crystal, symmetry, system, experiment, functional, remark, result
Hg3PCl3, No. 164, -, -, DFT (r2SCAN), -, magnetic moment 0.00 μ_B/atom
"GaSb incorporating 20% GaAs and 10^19.18 zinc atoms per cm³, grown at 550 °C with anion share 0.5 under a hydrogen pressure of 10^−1 bar and subsequently heat-treated at 450 °C", -, -, -, our DFT code (r²SCAN), an upper limit, log10(compensating charge concentration [cm^-3]) 12
"HF with O=C(O)C(F)(F)C(F)(F)F, 265 °C, 3000 Pa", -, -, -, B3LYP-D3(BJ), "the pressure is the additive's, beside 1,000 Pa of HF", nitride-surface TS energy for the helper-assisted pathway -0.48 eV; transition state energy on oxide with the additive 0.25 eV
Na2SnTe2, No. 62, -, -, r²SCAN+rVV10, -, V/N 32.8 Å3/atom
GdOI, Pmmn, -, -, r²SCAN+rVV10, -, magnetic moment 0.00 μ_B/atom
20 nm P-doped Si (7×10²⁰ cm⁻³) on In-doped Si (1×10¹⁸ cm⁻³) after annealing at 1250 °C for 0.0033 s, -, -, -, VASP (LDA), -, sheet resistance (R_sh) 200 Ω/sq; surface concentration of electrically active dopant 43.1 10¹⁹ cm⁻³
ThNi3Al2 (100), No. 65, no spin, -, r²SCAN+rVV10, -, γ_surf 2.02 J/m^2
CsIr2Si2 (001), No. 139, another cut, -, r²SCAN+rVV10, -, γ_surf 0.69 J/m^2
fcc Au, -, -, -, DFT-PBE, -, formation energy per atom 0.00 eV per atom
Pb3Ta4O13, No. 160, Pt substituting for Ta, -, "r²SCAN, against HSE06's band edges", -, depth of the donor charge transition level from the CBM 3.31 eV; acceptor level above the VBM 0.88 eV; depth of the defect's deepest level from the nearer band edge 1.01 eV
BaAgBi, No. 194, -, -, DFT (r2SCAN), -, ρ 7.50 g/cc; formation energy with respect to competing phases -69 meV per atom; E_coh 3.19 eV per atom; electronic DOS g(E_F) 0.00 per eV per atom
CFI-framework SiO2 at 380 K and 3 bar, -, -, -, PBE-D3(BJ), -, framework energy relative to the quartz phase 9.08 kJ/mol per T
BaNi, P63/mmc, "(10-11) surface, no spin", -, DFT-PBE, perhaps lowered by a distortion, γ_surf 0.59 J/m^2
Pb3Mg4TiO12, No. 61, -, -, hybrid DFT (HSE06), -, calculated VBM–CBM gap 2.38 eV
Pr2ScPt2, No. 71, -, -, DFT (r2SCAN), 4f moments left out, magnetic moment 0.00 μ_B/atom
ZnCl2, No. 122, -, ZnCl2 (P21/c): volume 25.33 Å³/atom (diffraction), rev-vdW-DF2, -, V/N 24.6 Å3/atom